With DFT-PBEsol, we obtain for B2NP in I-42d, No. 122 (+1% biaxial strain parallel to (110)) a V/N of 9 A^3/atom. Calculations on rock-salt BaS in Fm-3m (-2% biaxial strain in the (001) plane) with PBE+D3(BJ) yield a V/N of 31 A^3/atom. When unstrained BaS (Fm-3m) is measured, the volume is 32.58 Å³/atom (diffraction). With DFT-PBEsol, we obtain for Ag a V/N of 17 A^3/atom. As measured, it has a volume of 17.06 Å³/atom (diffraction). Calculations on CaC2-I in I4/mmm with SCAN yield a V/N of 16 A^3/atom. As measured, CaC2 (P-1) has a volume of 16.32 Å³/atom (diffraction). With PET-OMAD-S (machine-learned potential), we obtain for wurtzite ZnS in P63mc, No. 186 a V/N of 19 A^3/atom. As measured, it has a volume of 19.81 Å³/atom (diffraction). Calculations on zinc-blende CdS in F-43m (+2% biaxial strain in the (111) plane) with Stillinger-Weber (force field) yield a V/N of 26 A^3/atom. In experiments on unstrained CdS (F-43m), the volume is 24.81 Å³/atom (diffraction). Calculations on MoAg2 in Immm, No. 71 with DFT (r2SCAN) yield a V/N of 17 A^3/atom. With DFT-PBEsol, we obtain for Ca2Bi in I4/mmm a V/N of 32 A^3/atom. When it is measured, the volume is 30.71 Å³/atom (diffraction). Calculations on Ga4SbAs3 in P-43m, No. 215 with DFT (LDA) yield a V/N of 23 A^3/atom. Calculations on willemite-II Si3N4 with PET-OMat-S (machine-learned potential) yield a V/N of 10 A^3/atom. In the lab, Si3N4 (P63/m) shows a volume of 10.39 Å³/atom (150 K, diffraction). Calculations on WNb in Pm-3m with SevenNet-l3i5 (machine-learned potential) yield a V/N of 17 A^3/atom. Calculations on Ga2InP3 in P3m1, No. 156 with DFT-PBE yield a V/N of 23 A^3/atom. Calculations on shandite-type Ni3Sn2S2 (+1.5% biaxial strain parallel to (0001)) with DFT-PBEsol yield a V/N of 16 A^3/atom. In the lab, unstrained Ni3Sn2S2 (R-3m) shows a volume of 16.25 Å³/atom (diffraction). Calculations on B1 HfC (at p = 8 GPa) with DFT-PBEsol yield a V/N of 12 A^3/atom. Calculations on cubic CaF2 (-3% biaxial strain parallel to (001)) with DFT-PBEsol yield a V/N of 13 A^3/atom. In the lab, unstrained CaF2 (Fm-3m) shows a volume of 13.59 Å³/atom (298 K, diffraction). Calculations on AlB2-type NbB2 in P6/mmm (+1% uniaxial strain along [11-20]) with DFT-PBEsol yield a V/N of 9 A^3/atom. With DFT-PBEsol, we obtain for HfZrCN in P3m1, No. 156 a V/N of 12 A^3/atom. Calculations on AlB2N2P in I-4m2, No. 119 with DFT-PBEsol yield a V/N of 9 A^3/atom. Calculations on YHg2 in P6/mmm, No. 191 with DFT-PBEsol yield a V/N of 23 A^3/atom. Measurements on it find a volume of 23.23 Å³/atom (diffraction). Calculations on D022-TiGa3 in I4/mmm (+0.5% biaxial strain in the (001) plane) with SevenNet-l3i5 (machine-learned potential) yield a V/N of 16 A^3/atom. Experiment gives unstrained TiGa3 (I4/mmm) a volume of 15.67 Å³/atom (diffraction). With r2SCAN+rVV10, we obtain for ScRh3 in Pm-3m a V/N of 15 A^3/atom. Experimentally, it has a volume of 14.83 Å³/atom (diffraction). With DFT-PBEsol, we obtain for 2H-LiNbS2 (uniaxial strain ε = -0.5% along [0001]) a V/N of 15 A^3/atom. Experiment gives unstrained LiNbS2 (P63/mmc) a volume of 15.49 Å³/atom (diffraction). With vdW-DF-cx, we obtain for TiNbC in P3m1, No. 156 a V/N of 13 A^3/atom. Calculations on ZnO (at p = 8 GPa) with DFT-PBEsol yield a V/N of 11 A^3/atom. Experiment gives ZnO (P63mc) at ambient pressure a volume of 11.90 Å³/atom (293 K, diffraction). Calculations on RhPtCuAl3 in P4mm, No. 99 with PET-OMat-S (machine-learned potential) yield a V/N of 14 A^3/atom. With DFT (r2SCAN), we obtain for A15 Nb3Sn (+1.5% biaxial strain parallel to (001)) a V/N of 19 A^3/atom. As measured, unstrained Nb3Sn (Pm-3n) has a volume of 18.64 Å³/atom (diffraction). With optB88-vdW, we obtain for NaCl (-0.75% biaxial strain parallel to (001)) a V/N of 22 A^3/atom. In experiments on unstrained NaCl (Fm-3m), the volume is 22.19 Å³/atom (diffraction). Calculations on TiAgAl2 in P3m1, No. 156 with DFT-PBEsol yield a V/N of 16 A^3/atom. Calculations on rocksalt CaS (at p = 4 GPa) with PET-OMAD-S (machine-learned potential) yield a V/N of 21 A^3/atom. In the lab, CaS (Fm-3m) at ambient pressure shows a volume of 23.03 Å³/atom (diffraction). Calculations on rhombohedral KNbO3 in R3m (+0.5% uniaxial strain along [0001]) with PET-OMAD-S (machine-learned potential) yield a V/N of 13 A^3/atom. When unstrained KNbO3 (P4mm) is measured, the volume is 12.98 Å³/atom (diffraction). Calculations on LiAlSi in F-43m, No. 216 (at p = 7.5 GPa) with SevenNet-l3i5 (machine-learned potential) yield a V/N of 16 A^3/atom. Experiment gives LiAlSi (F-43m) at ambient pressure a volume of 17.38 Å³/atom (diffraction). Calculations on alpha-LiAlO2 (uniaxial strain ε = -3% along [0001]) with DFT-PBEsol yield a V/N of 8 A^3/atom. As measured, unstrained LiAlO2 (P41212) has a volume of 10.43 Å³/atom (345 K, diffraction).